| formula | space group | system | method | result | measured |
|---|---|---|---|---|---|
| AlN | Fm-3m | +1% biaxial strain in the (001) plane | r2SCAN | mean atomic volume 8.3 Å³/atom | unstrained AlN (P63mc): volume 10.43 Å³/atom (diffraction) |
| CdZn2S3 | No. 156 | - | PBEsol | frequency of the lowest Γ-point optical mode (negative values denote imaginary frequencies) 47.15 cm^-1; average lattice thermal conductivity at 300 K 10.46 W/mK; 300 K lattice thermal conductivity (LTC) transverse to the c axis 10.90 W/mK; c-axis lattice thermal conductivity at 300 K 9.581 W/mK; lattice thermal conductivity (κ_xx + κ_yy + κ_zz)/3 at 300 K with one isotope per element 11.04 W/mK | - |
| AuS2Cl | No. 20 | using the AuS2Br cell parameters | HSE06+D3 | ⟨d_NN⟩ 2.166 Å; mean Cl-site bond distance (CN = 2) 2.490 Å | - |
| GaAl3N4 | R-3m | -1% biaxial strain in the (0001) plane | PBEsol | strain energy 3.824 meV atom⁻¹; average in-plane normal stress (+ tensile, − compressive) -7.170 GPa | - |
| YRu2GeSi | No. 107 | - | PET-OMat-S (machine-learned potential) | single-crystal elastic constant C44 61.00 GPa; VRH Poisson's ratio 0.297; v_L (polycrystal) 5.556 km s⁻¹; speed of sound (shear waves, polycrystal) 2.987 km s⁻¹; Θ_D (elastic) 383.9 K | - |
| Ti3Mn2Fe | No. 123 | (001)-plane biaxial strain: -3% | PBEsol | average DOS within approximately ±0.2 eV of the Fermi level 0.852 states/eV per atom; highest spin moment of any atom 0.000 μ_B; strain energy 28.13 meV atom⁻¹; average in-plane normal stress (+ tensile, − compressive) -12.66 GPa | - |
| Ga6N2P2SbAs | No. 1 | using the Al6N2P2SbAs cell parameters | HSE06 | calculated energy band gap 0.00 eV | - |
| Hg3Se2Te | No. 25 | - | PET-OMat-S (machine-learned potential) | mean atomic volume 32.8 Å³/atom | - |